formula & space group & case & functional & remark & result & lab value \\
\hline
Sc$_{6}$Ru$_{5}$Sn & C2/m, #12 & W$_\text{Sc}$ (9-fold site), 1 of 12 replaced & r2SCAN+SOC & - & near-Fermi-level density of states (DOS, window half-width ≈ 0.4 eV) 0.395 states/eV per atom & - \\
LaPt$_{4}$Ag & F$\bar{4}$3m, #216 & Pd$_\text{Pt}$, 1 of 16 replaced & DFT (PBEsol) & - & near-Fermi-level density of states (DOS, window half-width ≈ 0.4 eV) 0.575 states/eV per atom & - \\
WPt & Amm2, #38 & V$_\text{W}^{×}$ (next to 8 Pt and 4 W), supercell of 36 atoms & DFT (r2SCAN) & - & near-Fermi-level density of states (DOS, window half-width ≈ 0.4 eV) 0.646 states/eV per atom & - \\
ordered TiP$_{0.5}$Sb$_{0.5}$ & P6$_{3}$/mmc, #194 & Cd$_\text{Sb}$, 12.5% Cd-doped & r2SCAN+rVV10 & - & near-Fermi-level density of states (DOS, window half-width ≈ 0.4 eV) 0.528 states/eV per atom & - \\
Rb2IrO2F4 & C2/m & S substituting for O, 1 in 8 & DFT (PBEsol) & - & near-Fermi-level density of states (DOS, window half-width ≈ 0.4 eV) 0.377 states/eV per atom; spin polarisation in the vicinity of the Fermi level 56.48 %; net spin magnetisation per cell 4 Bohr magnetons; largest single-site spin moment (m$_{max}$) 0.343 Bohr magnetons & - \\
LaYIn$_{6}$ & P4/mmm, #123 & Tl$_\text{In}$ (next to 8 In, 2 La and 2 Y), 1 of 24 replaced & vdW-DF3-opt2 & - & near-Fermi-level density of states (DOS, window half-width ≈ 0.4 eV) 0.482 states/eV per atom & - \\
TiRu$_{3}$Al$_{2}$ & P4/mmm, #123 & Al$_\text{Ru}^{×}$ (next to 8 Al), supercell of 24 atoms & optB88-vdW & - & near-Fermi-level density of states (DOS, window half-width ≈ 0.4 eV) 0.420 states/eV per atom & - \\
Hf$_{3}$Te$_{2}$ & I4/mmm, #139 & In$_\text{Hf}$ (10-fold site), 1 of 15 replaced & r2SCAN+rVV10 & - & near-Fermi-level density of states (DOS, window half-width ≈ 0.4 eV) 0.480 states/eV per atom & - \\
Zr$_{4}$TaNb$_{3}$N$_{8}$ & Amm2, #38 & - & WC & - & near-Fermi-level density of states (DOS, window half-width ≈ 0.4 eV) 0.398 states/eV per atom & - \\
Ru$_{5}$Al$_{6}$ & C2/m, #12 & - & DFT (PBEsol) & - & near-Fermi-level density of states (DOS, window half-width ≈ 0.4 eV) 0.738 states/eV per atom & - \\
TiTa2VSi8 & C2 & neutral H interstitial, 36-atom cell & r2SCAN+rVV10 & - & near-Fermi-level density of states (DOS, window half-width ≈ 0.4 eV) 0.398 states/eV per atom & - \\
Au$_{2}$Ga$_{2}$Sn & P6$_{3}$/mmc, #194 & Si$_\text{Ga}$, 1 of 12 replaced & DFT (PBEsol) & - & near-Fermi-level density of states (DOS, window half-width ≈ 0.4 eV) 0.320 states/eV per atom & - \\
MgSc$_{3}$Pd$_{12}$ & P4/mmm, #123 & V$_\text{Pd}^{×}$ (site 5 of 5), supercell of 32 atoms & MGGAC & - & near-Fermi-level density of states (DOS, window half-width ≈ 0.4 eV) 0.624 states/eV per atom & - \\
Sr$_{2}$LaFe$_{3}$O$_{9}$ & P$\bar{3}$m1, #164 & - & SCAN & - & near-Fermi-level density of states (DOS, window half-width ≈ 0.4 eV) 0.223 states/eV per atom; spin polarisation in the vicinity of the Fermi level -10.88 %; largest single-site spin moment (m$_{max}$) 3.497 Bohr magnetons & Sr2LaFe3O9 (P-3c1): ordered moment 2.53 μB (for Fe, 5 K, neutron powder diffraction) \\
YAg$_{6}$Al$_{4}$ & P$\bar{6}$m2, #187 & H$_\text{i}^{×}$, supercell of 33 atoms & MS0 & - & near-Fermi-level density of states (DOS, window half-width ≈ 0.4 eV) 0.289 states/eV per atom & - \\
V$_{4}$Mo$_{3}$Fe & P4/mmm, #123 & v$_\text{Mo}^{×}$ (8-fold site), supercell of 32 atoms & DFT (PBEsol) & - & near-Fermi-level density of states (DOS, window half-width ≈ 0.4 eV) 0.924 states/eV per atom; spin polarisation in the vicinity of the Fermi level 11.11 %; net spin magnetisation per cell 2.223 Bohr magnetons; largest single-site spin moment (m$_{max}$) 1.123 Bohr magnetons & - \\
Ca$_{5}$Ir$_{3}$O$_{12}$ & P$\bar{6}$2m, #189 & Li$_\text{Ca}$ (6-fold site), 1 of 10 replaced & TM & - & near-Fermi-level density of states (DOS, window half-width ≈ 0.4 eV) 0.590 states/eV per atom & - \\
Y8GaTe4S3 & R-3m & - & DFT (r2SCAN) & - & near-Fermi-level density of states (DOS, window half-width ≈ 0.4 eV) 0.361 states/eV per atom & - \\
ordered LaSe$_{0.5}$S$_{0.5}$ & P4/mmm, #123 & - & DFT (r2SCAN) & - & near-Fermi-level density of states (DOS, window half-width ≈ 0.4 eV) 0.572 states/eV per atom & - \\
CrSb$_{3}$Se$_{6}$S$_{2}$ & C2/m, #12 & - & r2SCAN+rVV10 & - & near-Fermi-level density of states (DOS, window half-width ≈ 0.4 eV) 0.285 states/eV per atom; spin polarisation in the vicinity of the Fermi level -2.90 %; largest single-site spin moment (m$_{max}$) 2.850 Bohr magnetons; CrSb$_{3}$S$_{8}$–CrSb$_{3}$Se$_{8}$ mixing energy (R$\bar{3}$m endmembers as reference) 2.055 meV atom⁻¹ & - \\
Fe5Ga2Al & I4/mmm & - & DFT (r2SCAN) & - & near-Fermi-level density of states (DOS, window half-width ≈ 0.4 eV) 0.758 states/eV per atom; spin polarisation in the vicinity of the Fermi level -51.10 %; largest single-site spin moment (m$_{max}$) 2.628 Bohr magnetons & - \\
SrNi2Si2 & I4/mmm & neutral Sr vacancy, 25-atom cell & hybrid DFT (HSE06) & - & near-Fermi-level density of states (DOS, window half-width ≈ 0.4 eV) 0.427 states/eV per atom & - \\
YAu$_{2}$ & I4/mmm, #139 & Cd$_\text{Au}$, 1 of 18 replaced & DFT (r2SCAN) & - & near-Fermi-level density of states (DOS, window half-width ≈ 0.4 eV) 0.352 states/eV per atom & - \\
Mg$_{8}$AuAl$_{2}$ & Immm, #71 & - & r2SCAN-L & - & near-Fermi-level density of states (DOS, window half-width ≈ 0.4 eV) 0.347 states/eV per atom & - \\
MgNi$_{2}$Al & Fm$\bar{3}$m, #225 & - & DFT (LDA) & - & near-Fermi-level density of states (DOS, window half-width ≈ 0.4 eV) 0.544 states/eV per atom & - \\
Ti$_{2}$CrTa$_{3}$C$_{6}$ & C2/m, #12 & - & DFT (r2SCAN) & - & near-Fermi-level density of states (DOS, window half-width ≈ 0.4 eV) 0.266 states/eV per atom; spin polarisation in the vicinity of the Fermi level 2.11 %; largest single-site spin moment (m$_{max}$) 2.298 Bohr magnetons & - \\
Zr$_{4}$Ti$_{3}$N$_{7}$ & P$\bar{1}$, #2 & - & DFT (r2SCAN) & - & near-Fermi-level density of states (DOS, window half-width ≈ 0.4 eV) 0.375 states/eV per atom & - \\
Sc2MoGa5 & I4mm & - & N12 & - & near-Fermi-level density of states (DOS, window half-width ≈ 0.4 eV) 0.450 states/eV per atom & - \\
Sc$_{2}$CoNiGa$_{10}$ & P4/mmm, #123 & - & DFT (PBEsol) & - & near-Fermi-level density of states (DOS, window half-width ≈ 0.4 eV) 0.333 states/eV per atom & - \\
La$_{6}$PtSe$_{3}$S$_{2}$ & P$\bar{1}$, #2 & - & BEEF-vdW & - & near-Fermi-level density of states (DOS, window half-width ≈ 0.4 eV) 0.718 states/eV per atom & - \\
Mn$_{2}$CoGe & F$\bar{4}$3m, #216 & - & r2SCAN+rVV10 & doubtful: the run may have ended in a false, metastable or unconverged electronic or spin state & near-Fermi-level density of states (DOS, window half-width ≈ 0.4 eV) 0.602 states/eV per atom; spin polarisation in the vicinity of the Fermi level -38.24 %; largest single-site spin moment (m$_{max}$) 3.830 Bohr magnetons & - \\
LaPd$_{4}$Al & Cmmm, #65 & Sc$_\text{La}$, 1 of 6 replaced & DFT (PBEsol) & - & near-Fermi-level density of states (DOS, window half-width ≈ 0.4 eV) 0.381 states/eV per atom & - \\